Al5P3As2 (R3m) by SevenNet-0+D3(BJ) (machine-learned potential) → cell volume per atom 21.2 Å³/atom
tetragonal ordered Sc0.5In0.25Ga0.25N (No. 123) by MACE-MPA-0 (machine-learned potential) → cell volume per atom 11.6 Å³/atom
monoclinic ordered HfTa0.75Nb0.25Re (No. 10) by PBEsol → cell volume per atom 18.1 Å³/atom
Sc2In (P63/mmc) by PBEsol → cell volume per atom 22.2 Å³/atom
orthorhombic ordered Al0.75Ga0.25P0.5As0.5 (No. 42) by PBE → cell volume per atom 22.2 Å³/atom
zinc blende germanium carbide by MACE-MPA-0+D3(BJ) (machine-learned potential) → cell volume per atom 12.1 Å³/atom
rhombohedral thallium bismuth ditelluride (No. 166) by SevenNet-0 (machine-learned potential) → cell volume per atom 36.4 Å³/atom
monoclinic ordered Sb2Te2.5Se0.5 (No. 8) by SevenNet-0 (machine-learned potential) → cell volume per atom 33.0 Å³/atom
monoclinic ordered Sc0.5Ga0.5BN2 (No. 5) by PET-OMat-S (machine-learned potential) → cell volume per atom 8.7 Å³/atom
In5AlAs5P (Pmm2) by PBEsol → cell volume per atom 26.8 Å³/atom
B2 IrAl (Pm-3m) by PBEsol → cell volume per atom 13.4 Å³/atom
monoclinic Hf2TiNiSi4 (No. 6) by LDA → cell volume per atom 14.9 Å³/atom
monoclinic ordered In0.25Ga0.75As0.5Sb0.5 (No. 6) by PET-OMAD-S (machine-learned potential) → cell volume per atom 26.9 Å³/atom
orthorhombic LiSiNO (No. 29) by PBE → cell volume per atom 10.0 Å³/atom
rutile (titanium(IV) oxide) by PBE → cell volume per atom 10.7 Å³/atom; vs expt.: volume = 10.41 Å³/atom (diffraction)
tetragonal CuMg2GaS4 (No. 121) by PBEsol → cell volume per atom 20.3 Å³/atom
trigonal Rb4IrCuC4 (No. 164) by PBEsol → cell volume per atom 25.4 Å³/atom
CuAl7 (Pmmm) by PBEsol → cell volume per atom 15.5 Å³/atom
Ga6P3SbAs2 (C2) by r²SCAN → cell volume per atom 22.4 Å³/atom
monoclinic ordered Cd0.25Zn0.75Te (No. 6) by PET-OMAD-S (machine-learned potential) → cell volume per atom 29.5 Å³/atom
WC-type molybdenum mononitride by RPBE → cell volume per atom 10.3 Å³/atom; vs expt.: MoN (P63mc): volume = 10.01 Å³/atom (diffraction)
CuAlF4 (Cmmm) by SevenNet-l3i5 (machine-learned potential) (remark: doubtful: it relaxed to a cell whose proportions differ from the given one's by over 8%) → cell volume per atom 12.5 Å³/atom
monoclinic ordered In0.25Al0.75As (No. 8) by PET-OMAD-S (machine-learned potential) → cell volume per atom 24.1 Å³/atom
B6As (R-3m) by PBEsol → cell volume per atom 9.2 Å³/atom